With GGA-PBE, we obtain for Fe2Ga in P63/mmc a magnetic moment of 1.46 Bohr magnetons per atom.
Calculations on LiVN2 in I-42d with r²SCAN yield a magnetic moment of 0.00 Bohr magnetons per atom.
With r2SCAN+U, we obtain for SrFeO3 in R-3m a magnetic moment of 0.50 Bohr magnetons per atom. When SrFeO3 (Pm-3m) is measured, the saturation moment per atom is 0.7 μB (in a saturating field, 4 K, pulsed-field magnetization along [111]).
With r2SCAN+rVV10, we obtain for Pb2GaO3Br in P3 a magnetic moment of 0.00 Bohr magnetons per atom.
Calculations on U3Be2 in P6/mmm with r²SCAN yield a magnetic moment of 0.00 Bohr magnetons per atom.
With HSE, we obtain for rock-salt sodium fluoride a magnetic moment of 0.00 Bohr magnetons per atom.
With r²SCAN, we obtain for sulvanite-type copper niobium selenide a magnetic moment of 0.00 Bohr magnetons per atom.
Calculations on GdCu2Ge2 in I4/mmm with r²SCAN yield a magnetic moment of 0.00 Bohr magnetons per atom.
With r²SCAN, we obtain for Na10Ba2O7 in Cm a magnetic moment of 0.00 Bohr magnetons per atom.
Calculations on ZrTi3Sb4 in P-3m1 with r²SCAN yield a magnetic moment of 0.00 Bohr magnetons per atom.
Calculations on Mn2(BF4)F3 in C2 with r2SCAN+U yield a magnetic moment of 0.00 Bohr magnetons per atom.
With r²SCAN, we obtain for La2Ni3As4 in P-4m2 a magnetic moment of 0.00 Bohr magnetons per atom.
With HSEsol, we obtain for Cs2SrBr2Cl2 in I4/mmm a magnetic moment of 0.00 Bohr magnetons per atom.
Calculations on MnTeO4 in I-4 with r2SCAN+U yield a magnetic moment of 0.00 Bohr magnetons per atom.
With r²SCAN, we obtain for Li2Be3GeN4 in P-3m1 a magnetic moment of 0.00 Bohr magnetons per atom.
With r²SCAN, we obtain for NaSr2NI2 in P-3m1 a magnetic moment of 0.00 Bohr magnetons per atom.